Computed values

| Compound | Symmetry | Case | Method | Remark | Result | lab value |
|---|---|---|---|---|---|---|
| tetragonal Au₃Pd(110) surface | I4/mmm | - | DFT-r2SCAN | - | γ_surf 1.25 J m-2 | - |
| antiperovskite TlY₃C | Pm3̄m | - | DFT-r2SCAN | - | magnetic moment 0.00 Bohr magnetons per atom | - |
| Cu2CdGeSe3S | Cm | - | DFT-HSE06 | - | calculated VBM–CBM gap 1.05 eV | - |
| Te3Se | C2/m | (111) surface | r2SCAN+rVV10 | - | γ_surf 0.24 J m-2 | - |
| orthorhombic Al₂IrCr₂B₂ | Cmmm | - | DFT-r2SCAN | the magnetic order is undecided | largest atomic magnetic moment 0.42 μ_B; μ_0M_s 0.13 T; magnitude of the spin polarisation of the Fermi-level density of states 41 %; E(lowest non-FM order) − E(FM) 1 meV per magnetic atom | - |
| orthorhombic SnMnBaS₄ | Fdd2 | - | r2SCAN+rVV10 | - | density 3.85 g/cm³; formation energy ΔEcp relative to the most competing phases 7 meV per atom; E_coh 4.35 eV atom⁻¹ | density = 3.828 g/cm³ (orthorhombic, single crystal, X-ray density) |
| monoclinic SnHgAg₂Se₂S₂(010) surface | C2 | - | r2SCAN+rVV10 | may be polar | γ_surf 0.45 J m-2 | - |
| hexagonal ZnMgTm | P6̄2m | - | r2SCAN+rVV10 | - | elastic shear modulus 24.1 GPa; elastic modulus 64.2 GPa | - |
| hexagonal Co₇W(101̄0) surface | P6̄m2 | - | DFT-r2SCAN | - | γ_surf 2.44 J m-2 | - |
| rhombohedral TiCr₃Mg₂S₈ | R3̄m | - | DFT-r2SCAN | - | elastic shear modulus 30 GPa; elastic modulus 82 GPa | - |
| orthorhombic Ga₂Co₃Ge₂ | Immm | - | PBEsol+DMFT at 600 K with a fixed double counting, paramagnetic | - | energy gap from paramagnetic DMFT 0.0 eV; ratio of the DMFT effective mass to the band mass 1.44; Sommerfeld coefficient γ per formula unit from DMFT 13.0 mJ/(mol K²); DMFT instantaneous local magnetic moment 1.378 μ_B; long-time μ_loc (DMFT) 0.24 μ_B | - |
| rhombohedral CaAl₂O₇B₂ | R3̄c | - | r2SCANh | - | mean atomic volume 13.0 A^3/atom | - |
| monoclinic Bi₄Hg₃Sb₂(001) surface | C2/m | - | r2SCAN+rVV10 | - | γ_surf 0.37 J m-2 | - |
| stillwellite-type BaBAsO₅ | - | - | DFT-r2SCAN | - | mean atomic volume 13.8 A^3/atom | BaBAsO5 (P31): volume = 13.54 Å³/atom (diffraction) |
| orthorhombic sodium ferrite | Pna2₁ | - | r2SCAN+U | - | ΔHf -1.80 eV atom⁻¹ | formation enthalpy = -698.3 kJ/mol (orthorhombic, 298 K) |
| monoclinic In₄Co₂Zr₄Sb | P2/m | - | DFT-r2SCAN | - | compression modulus 100 GPa | - |